First-principles data

Within r2SCAN meta-GGA, BaTa₂O₃(AsO₄)₂ (#8) is found to have a net magnetic moment of 0.00 μB/atom.
BaTeO₃ (barium tellurite) (#11) was studied in HSE06 hybrid DFT, where its theoretical band gap equals 3.63 eV. Experimentally, it has a band gap of 3.7 eV (powder, diffuse reflectance).
Within DFT (PBE), the (110) surface plane of A15 tungsten is found to have a surface energy of 3.50 J/m2. In the lab, W (Im-3m) shows a mean surface energy of 2.8 J/m² (crystal-vapor).
RbIO₃ (rubidium iodate) (#217) was studied in r2SCAN meta-GGA, where its mean energy of the longitudinal polar phonons equals 29 meV.
Within the study of a defect (r2SCAN, against HSE06's band edges, with one trapped carrier's self-interaction removed), magnesium replacing lithium in Li₂ZnF₄ (#91) is found to have a defect's formation energy in mid-gap, under the growth that favours it of -0.47 eV.
the Al–vacancy pair in polar HfO₂ (four-coordinated vacancy site, Δμ(O) = −2 eV) was studied in r2SCAN (Freysoldt), where its relaxation energy of the first electron equals 1.13 eV, its optical depth of the first electron equals 2.96 eV, its correlation energy U equals 0.278 eV and its binding energy equals 0.721 eV.
LaMgSi (#194) was studied in r2SCAN meta-GGA, where its formation energy equals -0.52 eV/atom.
Within DFT (PBE), LaThRu₄ (#164) is found to have a density of 11.32 g/cm³, a cohesive energy of 6.47 eV/atom and a states at Fermi level of 1.08 per eV per atom.
Si(HPO3)2 (P-3) was studied in r2SCAN+rVV10, where its density equals 2.80 g/cm³, its energy above competing phases equals -2 meV/atom and its cohesive energy equals 5.10 eV/atom.
Within r2SCAN meta-GGA, BiSF (#87) is found to have a theoretical least direct gap of 2.21 eV.
WO₃ (tungsten trioxide) (#157) was studied in r2SCAN meta-GGA, where its formation energy equals -2.30 eV/atom. Measurements on WO3 (P21/c) find a formation enthalpy of -2.184 eV/atom.
Within r2SCAN meta-GGA, CrRhSb (#62) is found to have a volume of 17.7 Å³/atom.